The (11-20) surface of AgSbTe2 (R-3m) (6.5 Å film) was studied in revPBE+D3(BJ), where its density of states N(E) averaged over approximately EF ± 0.2 eV equals 0.418 states/eV per atom.
Br3ClNa4 (Pm-3m, cubic) was studied in PET-OMAD-S (machine-learned potential), where its mixing enthalpy with respect to Fm-3m NaCl and Fm-3m NaBr equals 7.926 meV atom⁻¹.
Within AM05, a (11-20)-oriented AlCSiTa surface (R3m, rhombohedral) (9.1 Å film) is found to have a density of states N(E) averaged over approximately EF ± 0.2 eV of 0.327 states/eV per atom.
Within HSE06, AsGaInP (R3m, rhombohedral) is found to have a calculated direct band gap of 0.479 eV.
Ge incorporated on the Si sublattice (next to 1 Hf, 2 Si, 4 Ti and 2 Zr) in HfSi4Ti2Zr (P-1, triclinic) (1 in 16) was studied in r2SCAN+D3(BJ)-ATM (remark: doubtful: it includes the strain energy of another functional's geometry), where its ΔE_sub equals 0.3 eV.
Within PBEsol, Fe incorporated on the Cu sublattice in Al4Co2CuIr (R-3m, rhombohedral) (1 in 4) is found to have a density of states N(E) averaged over approximately EF ± 0.4 eV of 0.445 states/eV per atom.
a (100)-oriented perovskite magnesium metagermanate surface (Pnma, orthorhombic) (10.3 Å film) was studied in rigid-ion Morse (force field), where its specific surface energy equals 1.9 J/m².
A neutral Te monovacancy in rock-salt lead monotelluride (Fm-3m, cubic) (32-atom cell) was studied in PBE, where its calculated HOMO-LUMO gap equals 0.000 eV.
A neutral As monovacancy (site 2 of 5) in As5Ga3In3Sb (P3m1, trigonal) (48-atom cell) was studied in LDA (remark: doubtful: the moment doesn't fit the electron count, so bands are partly filled on this k-mesh), where its total spin moment per cell equals 0.555 Bohr magnetons and its maximum local spin moment equals 0.054 Bohr magnetons.
Sb substituting for Sn in Mn3Sn (P63/mmc) (1 in 6) was studied in SevenNet-l3i5 (machine-learned potential), where its ΔE_sub equals -0.2 eV.
Pb4S2SeTe (Fmm2, orthorhombic) was studied in MACE-MPA-0 (machine-learned potential), where its formation energy equals -0.5 eV per atom.
A neutral Al self-interstitial in AlCl3 (aluminium trichloride) (R-3c, rhombohedral) (32-atom cell) was studied in PBEsol (remark: doubtful), where its total spin moment per cell equals 0.407 Bohr magnetons and its maximum local spin moment equals 0.046 Bohr magnetons.
Within LDA, a neutral Sb vacancy (site 2 of 3) in ScSb3Se4Te2 (Cm) (30-atom cell) is found to have a calculated largest energy gap near the Fermi level of 0.534 eV and a calculated HOMO-LUMO gap of 0.000 eV.
Within PBE+D3(BJ), a sheet of 2H β-gallium monoselenide (2 layers) is found to have an average distance from each atom to its closest neighbor of 2.462 Å, a thickness between the outermost atoms of 12.80 Å and an average spacing between adjacent layers of 7.989 Å.
Within HSE06@PBE, a neutral O monovacancy (site 2 of 3) in LiNaNbO6Ta (C2, monoclinic) (30-atom cell) is found to have a calculated largest energy gap near the Fermi level of 3.554 eV and a calculated HOMO-LUMO gap of 2.188 eV.
Within optB88-vdW, a sheet of CIY (C2/m, monoclinic) (2 layers) is found to have a density of states N(E) averaged over approximately EF ± 0.2 eV of 0.307 states/eV per atom.
Within PBE+D3(BJ), a (110) film of SiO2 (silicon(IV) oxide) (about 12 Å thick) is found to have an ionization potential (IP) of 8.1 eV.
Within LDA, a sheet of SiS2 (silicon(IV) sulfide) (P2_1/c, monoclinic) (2 layers) is found to have an EA of 3.6 eV.
Within PBE0@PBE, the (100) surface of LaLuO3 (lanthanum lutetium oxide) (P2_1/m, monoclinic) (11.9 Å film) is found to have a calculated direct band gap of 5.769 eV. Measurements on LaLuO3 (Pnma) find an optical gap of 5.6 eV (at an unstated temperature, on a single crystal).
Within PBE+D3, a (001)-oriented BaS3Se surface (P2_1/m, monoclinic) (13.6 Å film) is found to have a calculated energy gap of 1.0 eV.
A (001) film of TiSi (titanium monosilicide) (about 10 Å thick, with Al for the outermost Si) was studied in LDA, where its density of states N(E) averaged over approximately EF ± 0.2 eV equals 0.919 states/eV per atom, its spin polarization near the Fermi level equals -5.18 % and its maximum local spin moment equals 0.400 Bohr magnetons.
Within r2SCAN, a (101)-oriented CaFe2P2 surface (I4/mmm, tetragonal) (10.7 Å film) (remark: doubtful) is found to have a density of states N(E) averaged over approximately EF ± 0.2 eV of 0.767 states/eV per atom.
Within r2SCAN+D4, NaLi3H4 (Pm-3m) is found to have a polycrystalline shear modulus in the Voigt-Reuss-Hill approximation of 34.49 GPa, an isotropic Young's modulus in the Voigt–Reuss–Hill (VRH) scheme of 76.10 GPa and a mixing enthalpy with respect to Fm-3m LiH and Fm-3m NaH of 56.24 meV atom⁻¹.
cuprostibite (dicopper antimonide) was studied in LDA, where its density of states N(E) averaged over approximately EF ± 0.2 eV equals 0.317 states/eV per atom.